Formula & Space group & Case & Method & Remark & Result & observed \\
\hline
tetragonal PdTlAs & P4/nmm & - & DFT-r2SCAN & - & calculated VBM–CBM gap 0.00 eV & - \\
tetragonal Cu$_{16}$B$_{15}$AsSe$_{32}$ & I-4 & (110) face & DFT-r2SCAN & - & surface formation energy 0.19 J/m2 & - \\
trigonal VMoC & P3m1 & neutral C vacancy & DFT-r2SCAN & - & total magnetic moment change ΔM upon vacancy formation 0.00 μB & - \\
Tb3WO6(BO3) & P63 & - & DFT-HSE06 & 4f levels left out & calculated E$_{g}$^dir 4.94 eV; calculated band gap with SOC 4.83 eV & - \\
monoclinic Ba$_{5}$Nb$_{2}$O$_{9}$(O$_{2}$) & C2/c & (001) face & r²SCAN+rVV10 & - & electron affinity χ from a semilocal functional -0.05 eV; semilocal ionisation potential IP = E$_{vac}$ − E$_{V}$ 3.10 eV & - \\
monoclinic ZnBeSi$_{2}$N$_{4}$ & Pc & neutral N vacancy, N-rich & DFT-r2SCAN & - & defect formation energy 5.36 eV & - \\
monoclinic Ca$_{3}$TeO$_{6}$ (calcium orthotellurate) & P2$_{1}$/c & - & DD-RSH-CAM with spin-orbit coupling & - & calculated VBM–CBM gap 7.28 eV & - \\
monoclinic Ca$_{3}$CuAg & P2$_{1}$/m & (101) face & r²SCAN+rVV10 & - & workfunction 2.64 eV & - \\
orthorhombic Ca$_{3}$Sn$_{2}$O$_{7}$ & Cmc2$_{1}$ & - & r²SCAN0 & - & ΔE$_{f}$ -2.60 eV atom⁻¹ & - \\
tetragonal Bi$_{31}$NiO$_{32}$Se$_{16}$ & P4mm & - & DFT-r2SCAN & - & crystal density 9.29 g/cc; energy above the lowest-energy combination of other phases 19 meV per atom; cohesive energy E$_{c}$ 3.61 eV atom⁻¹ & - \\
ScPd2Sn2 & Pmmn & (101) surface & DFT-r2SCAN & - & workfunction 4.40 eV & - \\
trigonal InGeS$_{3}$ & P-31m & - & DFT-r2SCAN & - & magnetic moment per atom 0.00 μB/atom & - \\
tetragonal CaNdNi$_{4}$P$_{4}$ & P4/mmm & - & DFT-r2SCAN & - & crystal density 6.25 g/cc; energy above the lowest-energy combination of other phases -1 meV per atom; electronic density of states at the Fermi level N(E$_{F}$) 0.35 per eV per atom & - \\
monoclinic CeTi$_{2}$O$_{6}$ & C2/c & - & DFT-r2SCAN & - & magnetic moment per atom 0.00 μB/atom & - \\
hexagonal ZrTa$_{2}$AlC$_{2}$ & P6$_{3}$/mmc & (10-10) face & DFT-r2SCAN & - & F adsorption energy (r2SCAN) -1.887 eV & - \\
rhombohedral Sr$_{2}$Zr$_{7}$O$_{16}$ & R-3 & - & DFT-r2SCAN & - & shear modulus 92 GPa; modulus of elasticity in tension 237 GPa & - \\
orthorhombic NaScHfO$_{4}$ & Pmc2$_{1}$ & - & r²SCAN+rVV10 & - & magnetic moment per atom 0.00 μB/atom & - \\
hexagonal TiNb$_{4}$S$_{8}$ & P6$_{3}$/mmc & - & DFT-r2SCAN & - & ΔE$_{f}$ -1.43 eV atom⁻¹ & - \\
tetragonal CrBe$_{15}$Si$_{16}$As$_{32}$ & I-4 & - & DFT-r2SCAN & - & ΔE$_{f}$ -0.27 eV atom⁻¹ & - \\
Ba8V7O22 & C2/m & - & r²SCAN+U+rVV10 & - & calculated VBM–CBM gap 0.59 eV & - \\
TiCuAl & Amm2 & (100) surface & RPBE & - & DFT-RPBE adsorption energy E$_{ads}$ of H -0.49 eV; DFT-RPBE adsorption energy E$_{ads}$ of S -2.53 eV; RPBE adsorption energy of H relative to that of S 2.03 eV & - \\
monoclinic CsTmW$_{2}$O$_{8}$ & C2/c & - & DFT-HSE06 & - & ΔE$_{f}$ -2.54 eV atom⁻¹ & - \\
ZrCuSiAs-type LaMnAsO & P4/nmm & - & DFT-HSE06 & - & calculated VBM–CBM gap 1.74 eV & band gap 1.0 eV (approximate) \\
ZnTeO4 & P21/c & - & DFT-HSE06 & - & calculated E$_{g}$^dir 2.51 eV; calculated band gap with SOC 2.51 eV & - \\
GaSi3C3N & Pm & interstitial S & DFT-r2SCAN & with the framework broken & S–host binding energy for a single guest atom -6.64 eV & - \\
hexagonal Au$_{2}$Sb$_{3}$ & P6$_{3}$/mmc & - & r²SCAN+D4 & - & ΔE$_{f}$ 0.07 eV atom⁻¹ & - \\
olivine-type calcium thiosilicate & - & - & DFT-r2SCAN & - & ΔE$_{f}$ -1.77 eV atom⁻¹ & - \\
rhombohedral Y$_{2}$InSe & R-3m & - & r²SCAN+rVV10 & - & V/N 26.4 Å^3/atom & - \\
tetragonal YZrRu$_{2}$ & P4/mmm & (210) face & DFT-PBEsol & - & surface formation energy 2.21 J/m2 & - \\
ZnPtF6 & R-3 & - & DFT-r2SCAN & - & calculated VBM–CBM gap 2.69 eV & - \\
rhombohedral HgZnSeS & R3m & - & DFT-HSE06 & - & V/N 24.5 Å^3/atom & - \\
monoclinic K$_{2}$Ag$_{4}$Se$_{3}$ & C2/m & - & DFT-r2SCAN & - & V/N 25.1 Å^3/atom & volume 24.69 Å³/atom (diffraction) \\